Computed values

trigonal InGaAlN3 [P3m1, no. 156]; PBEsol; lattice constant a: 3.264 Å; lattice constant c: 16.07 Å
orthorhombic SnSi2O6 [C222, no. 21]; r2SCAN; hole mass (harmonic mean over directions): 1.955 m_e
monoclinic In3GaN3As [Pm, no. 6], Cd-on-In substitution (Cd_In) (next to 3 N), 8.33% Cd-doped; r2SCAN (remark: doubtful: the cells may differ in a second way, such as a distortion that only some of them made, so their differences needn't come from the stated change); lattice constant a: 6.177 Å; lattice constant b: 3.450 Å; lattice constant c: 6.403 Å; mean distance from the doped site to its 3 nearest neighbours: 2.246 Å; change in volume per atom: -0.667 %
monoclinic ZrO2 [P21/c], Cl substituting for O (4-fold site), 1 in 16; PBE; net spin moment of the cell: 1 μB; largest spin moment on one atom: 0.221 μB
In3NPAs [Imm2], (100) surface, 8.0 Å film; PBEsol; surface energy: 0.61 J/m²
KLaTi2O6 [Pmm2]; PBEsol; lattice constant a: 3.884 Å; lattice constant b: 7.802 Å; lattice constant c: 3.888 Å
ferroelectric LiNbO3 (11-20), d_slab = 5.1 Å; HSE06@PBE; calculated smallest direct gap: 5.524 eV [measured: bulk LiNbO3 (R3c): smallest direct gap = 4.12 eV (optical absorption)]
rhombohedral BaSrO2 (11-20) [R-3m, no. 166], d_slab = 9.6 Å; PBE; calculated band gap: 1.45 eV
MoTe2 [P21/m], sheet, 2 layers; PBE+D3(BJ); work function: 4.43 eV [measured: MoTe2 (1T' (monoclinic), P21/m): work function = 4.5 eV (film, UPS)]
PbO [Pmn21], sheet, 1 layer; r²SCAN+rVV10 (remark: doubtful: it includes the strain energy of another functional's geometry); formation energy: -1.20 eV per atom
rhombohedral CoNiSi4 (11-20) [R-3m, no. 166], d_slab = 5.7 Å; PBEsol (remark: doubtful); density of states within about 0.2 eV of the Fermi level: 0.577 states/eV per atom
trigonal HfWC [P3m1, no. 156]; LDA (remark: doubtful: it includes the strain energy of another functional's geometry); formation energy: -0.44 eV per atom
GeSi4C [P3m1], (11-20) surface, 5.4 Å film; PET-OMat-S (machine-learned potential); surface energy: 0.74 J/m²
GaAl2P3 [I-4m2], (100) surface, 3.9 Å film; PBE; surface energy: 0.67 J/m²
Sb2Te3, Si-on-Sb substitution (Si_Sb) in a sheet, 5.56% Si-doped; PBE; height between the outermost atoms: 7.444 Å; mean distance from the doped site to its 6 nearest neighbours: 2.895 Å; change in area per atom: -1.131 %
Sr2SnTiO6 [P4/mmm]; GW (G₀W₀@PBE); calculated band gap: 4.72 eV
beta-Ge3N4 [P63/m, no. 176], In-on-Ge substitution (In_Ge), 1/12 substitution; optB86b-vdW (remark: doubtful: the moment doesn't fit the electron count, so bands are partly filled on this k-mesh); net spin moment of the cell: 0.867 μB; largest spin moment on one atom: 0.159 μB
monoclinic Zr4PtZn [C2/m, no. 12]; LDA (remark: doubtful: it includes the strain energy of another functional's geometry); formation energy: -0.45 eV per atom
rhombohedral Co3PdSi4 [R3, no. 146], Ru-on-Co substitution (Ru_Co), 1/12 substitution; PBE; density of states within about 0.4 eV of the Fermi level: 0.326 states/eV per atom
monoclinic InAl4Sb5 [Cm, no. 8], Ge-on-Sb substitution (Ge_Sb) (site 2 of 5), 1/15 substitution; vdW-DF (remark: doubtful: it includes the strain energy of another functional's geometry); substitution energy: 0.84 eV
rhombohedral BaGeF6 [R-3m, no. 166], Al-on-Ge substitution (Al_Ge), doped at 1 in 4, biaxially strained by +1.6% in the (0001) plane; PBE; lattice constant a: 7.617 Å; lattice constant c: 7.165 Å; mean distance from the doped site to its 6 nearest neighbours: 1.833 Å; change in volume per atom: 0.015 %
orthorhombic Ta2VC3 (001) [Immm, no. 71], d_slab = 4.6 Å; PBE (remark: doubtful: it includes the strain energy of another functional's geometry); surface energy: 3.48 J/m²
Co3Ni2Si10 [P-1], Cu substituting for Ni, 1 in 4; PET-OMat-S (machine-learned potential); substitution energy: 1.43 eV
monoclinic InGa4Al3Sb4As4 [Pm, no. 6]; PET-OMat-S (machine-learned potential); formation energy: -0.22 eV per atom